DFT results

Q: What does r²SCAN+rVV10 give for the (102̄) surface of monoclinic WS₃ (tungsten sulfide) (space group P2₁/m)?
A: The surface energy is 0.2 J/m².

Task: estimate the r²SCAN result for Ti3Mo2Ga2C4 (space group R-3m).
Answer: formation energy -0.7 eV per atom

Task: estimate the r²SCAN result for monoclinic Ca₂ZnTeO₆ (space group P2₁/c).
Answer: volume 12 Å³ per atom

Q: What does r²SCAN+rVV10 give for the (110) surface of cubic Hf₂MoPd intermetallic (space group Fm3̄m)?
A: The surface energy is 2.5 J/m².

Q: What does the study of a defect (r²SCAN, against HSE06's band edges) give for interstitial H in KSr2Br5 (space group I4/mcm)?
A: The defect's formation energy in mid-gap, under the growth that favours it is 2.32 eV.

Task: estimate the HSE06, with the vacuum from r²SCAN result for the (001) surface of tetragonal InOCl (space group P4/nmm).
Answer: ionisation energy by HSE06 9.10 eV and electron affinity by HSE06 6.15 eV

Experimentally, ErCuAs2 (P4/nmm) has a volume of 18.30 Å³/atom (293 K, diffraction).
Task: estimate the r²SCAN result for tetragonal ErCuAs₂ (erbium copper arsenide) (space group P4/nmm).
Answer: volume 18 Å³ per atom

Task: estimate the r²SCAN+rVV10, against HSE06's band edges result for a Hᵢ center in monoclinic NaAsSe₂ (space group Cc).
Answer: defect's donor level, below the conduction-band bottom 0.73 eV, interstitial hydrogen's acceptor level above the valence-band top 1.02 eV and defect's deepest level, from the nearer band edge 0.73 eV

Task: estimate the r²SCAN result for the (001) surface of ThCr2Si2-type SrCo₂Si₂ (non-spin-polarized).
Answer: work function 1.7 eV

Q: What does r²SCAN give for CuBe2O2F (space group R-3m)?
A: The formation energy is -2.5 eV per atom.

Q: What does r²SCAN give for LaScSi (space group I4/mmm)?
A: The density is 4.57 g/cm³, the energy above competing phases is -30 meV/atom and the states at Fermi level is 0.55 per eV per atom.

Task: estimate the r²SCAN result for orthorhombic NaLaTi₂O₆ (sodium lanthanum titanium oxide) (space group Pmc2₁).
Answer: computed band gap 2.8 eV

Q: What does r²SCAN give for the (001) surface of tetragonal Pd₈P (palladium phosphide) (space group P4/nmm) (another termination)?
A: The surface energy is 1.6 J/m².

Task: estimate the r²SCAN+rVV10 result for tetragonal ordered SrBr₁.₆Cl₀.₄ (space group P4/n).
Answer: volume 30 Å³ per atom

Task: estimate the r²SCAN+rVV10 result for orthorhombic ZnBeTe₂ (zinc beryllium telluride) (space group Pmc2₁).
Answer: volume 25 Å³ per atom

Q: What does HSE (25% exact exchange, 33% in cubic BN) give for BAs with 20% BP, doped with 10^19.7 cm⁻³ Be, grown at 900 °C with anion share 0.2?
A: The acceptor level is 0.0555 eV.